| compound | space group | theory | calculated band gap Eg [eV] | measured |
|---|---|---|---|---|
| Bi3SbTe2 | P-3m1, No. 164 | r2SCAN+rVV10 | 0.0 | - |
| Cd8Zn3PtTe12 | P1, No. 1 | r2SCAN+rVV10 | 0.2 | - |
| Ag12Al11SbSe12S12 | P1, No. 1 | r2SCANh | 2.3 | - |
| ScTe7S16 | R-3m, No. 166 | HSE06+D3 | 0.0 | - |
| Pb7HgTi12O32 | Cm, No. 8 | HSE06+D3 | 2.7 | - |
| α-SnSe | - | DD-r2SCANH with spin-orbit coupling | 1.1 | band gap = 0.9 eV (approximate) |
| Ca2PtN2 | Immm, No. 71 | HSE | 0.7 | - |
| RbAs | P2_12_12_1, No. 19 | HSE | 1.3 | - |
| Ti15VO24 | P1, No. 1 | r²SCAN | 0.0 | - |
| ordered Hg0.75Cd0.25Se | Pmn2_1, No. 31 | QSGW | 0.5 | - |
| Ir4Ge5 | P-4c2, No. 116 | HSE | 0.4 | - |
| Ba2TiS4 | Pnma | G0W0 with spin-orbit coupling | 3.5 | - |
| BeCdSi2As4 | I-4, No. 82 | evGW0 | 2.0 | - |
| Ba2SbI | R-3m, No. 166 | r2SCAN+rVV10 | 1.2 | - |
| Na3SI | Pnma, No. 62 | HSE | 3.6 | - |
| PbSb2O6-type SrSb2O6 | P-31m | r2SCAN+rVV10 | 3.7 | band gap = 5.0 eV (powder, optical) |
| ordered Sr0.8Ca0.2O | I4/m, No. 87 | G0W0 with spin-orbit coupling | 5.7 | - |
| Cu2ZnSiSe3S | Cm, No. 8 | an optimally tuned hybrid with spin-orbit coupling | 2.0 | - |
| CaGeN2 | I-42d, No. 122 | HSE | 4.0 | - |
| AgCd2InS4 | I-42m, No. 121 | HSE | 1.8 | - |
| Zn2AlO2N | Cmc2_1, No. 36 | QSGW | 5.0 | - |
| CdAlBiTe | Pmn21 | r²SCAN | 0.5 | - |
| CaBi2O4 | C2/m, No. 12 | DD-r2SCANH with spin-orbit coupling | 4.3 | - |
| Hg2Sn3S8 | C2/m | HSE06+D3 | 1.6 | - |
| stannite CuZn2GaSe4 | - | HSE | 1.9 | - |
| HfGeSe3 | R-3, No. 148 | G0W0 with spin-orbit coupling | 1.1 | - |
| Cd5OS4 | I-4m2, No. 119 | HSE06+D3 | 1.8 | - |
| Al32Sb16P15N | I-4 | HSEsol | 1.6 | - |
| BaSr3Bi2O | I4mm | HSE | 1.3 | - |
| Zn3Mn9O16 | P-4m2, No. 115 | HSE | 2.9 | - |
| BaSr15Ge16O48 | Fm-3m, No. 225 | r2SCANh | 1.9 | - |
| cubic In2O3 | - | r2SCANh | 2.5 | band gap = 2.9 eV (bixbyite, direct) |